| compound | space group | functional | remark | highest phonon wavenumber at q = 0 (without LO–TO splitting) [1/cm] | measured |
|---|---|---|---|---|---|
| ZrTiO4 | I-4m2 | PBEsol+D3(BJ)-ATM | without LO-TO splitting | 667 | ZrTiO4 (alloy, Pbcn): highest zone-centre phonon 799 cm⁻¹ (Raman spectroscopy) |
| Cd2 Te3 Zn1 | No. 44 | DFT-PBE | without LO-TO splitting | 196 | - |
| wurtzite cadmium telluride | No. 186 | r²SCAN+SOC | without LO-TO splitting | 142 | CdTe (F-43m): highest zone-centre phonon 141 cm⁻¹ (Raman scattering) |
| H6 K1 Lu1 Mg1 | No. 156 | DFT-PBEsol | without LO-TO splitting | 1379 | - |